Simulation summary

crystal	space group	method	result	measured
orthorhombic K2SiAs2	Ibam, orthorhombic	HSE06 hybrid DFT	computed least direct gap 2.09 eV	-
monoclinic CuCdAlTe3	Cm, monoclinic	HSE06 hybrid DFT	computed least direct gap 1.52 eV	-
rhombohedral Na4BaAs2	R-3m, rhombohedral	HSE06 hybrid DFT	computed least direct gap 1.27 eV	-
rhombohedral TeF6	R-3, rhombohedral	HSE06 hybrid DFT	computed least direct gap 7.34 eV	-
AgScSe2	P212121	HSE06 hybrid DFT	computed least direct gap 1.67 eV	-
orthorhombic CoAlF5	Immm, orthorhombic	HSE06 hybrid DFT	computed least direct gap 5.19 eV; density 3.68 g/cm³; energy above competing phases 35 meV/atom	-
tetragonal Ba2OTe	P4/nmm, tetragonal	HSE06 hybrid DFT	computed least direct gap 2.65 eV; computed band gap with spin-orbit coupling 2.40 eV	optical gap 2.93 eV (for light polarised perpendicular to c, at an unstated temperature, by optical absorption, on a thin flake of a single crystal), optical gap 3.0 eV (approximate value)
orthorhombic CsNa3P4O12·4H2O	Imm2, orthorhombic	HSE06 hybrid DFT	computed least direct gap 7.29 eV	-
Sn3Se3S	P21/m	HSE06 hybrid DFT	computed least direct gap 0.35 eV; computed band gap with spin-orbit coupling 0.15 eV	-
monoclinic Ag2CdGeSeS3	Cm, monoclinic	HSE06 hybrid DFT	computed least direct gap 1.42 eV; density 4.97 g/cm³; energy above competing phases 14 meV/atom	-
gamma-BaAlF5	P21	HSE06 hybrid DFT	computed least direct gap 9.94 eV	-
rucklidgeite (PbBi2Te4)	-	HSE06 hybrid DFT	computed least direct gap 0.78 eV	-
cubic PbZrO3	Pm-3m, cubic	HSE06 hybrid DFT	computed least direct gap 3.48 eV	-
Cd3AsI3	Pnma	HSE06 hybrid DFT	computed least direct gap 1.92 eV	-
monoclinic In2O(PO4)	C2/m, monoclinic	r2SCAN meta-GGA	computed least direct gap 3.12 eV	-
orthorhombic Gd2TiO5	Pnma, orthorhombic	r2SCAN+U	computed least direct gap 4.07 eV	-
Sc2O3	P-3m1	HSE06 hybrid DFT	computed least direct gap 5.64 eV	Sc2O3 (Ia-3): band gap 5.7 eV
defect chalcopyrite ZnGa2Te4	I-4	HSE06+D3	computed least direct gap 2.02 eV; computed band gap with spin-orbit coupling 1.34 eV; density 5.88 g/cm³; energy above competing phases -19 meV/atom	band gap 1.35 eV (defect chalcopyrite, 298 K), band gap 1.35 eV (defect chalcopyrite, 298 K, structure assignment uncertain), density 5.67 g/cm³ (defect chalcopyrite, structure type marked uncertain)
C4H4N2	Pnnm	HSE06 hybrid DFT	computed least direct gap 4.51 eV	-
Al2SbAs	P-4m2	HSE06 hybrid DFT	computed least direct gap 1.33 eV; computed band gap with spin-orbit coupling 1.14 eV	-
SiN2	Pa-3	HSE06 hybrid DFT	computed least direct gap 7.34 eV	-
tetragonal Tl2MnSnTe4	I-42m, tetragonal	HSE06 hybrid DFT	computed least direct gap 0.95 eV; computed band gap with spin-orbit coupling 0.81 eV	-
trigonal Ag2GaAlO4	P-3m1, trigonal	HSE06 hybrid DFT	computed least direct gap 3.79 eV	-
Pb4SnTeS4	R3m	HSE06+D3	computed least direct gap 0.50 eV; density 7.61 g/cm³; energy above competing phases 30 meV/atom	-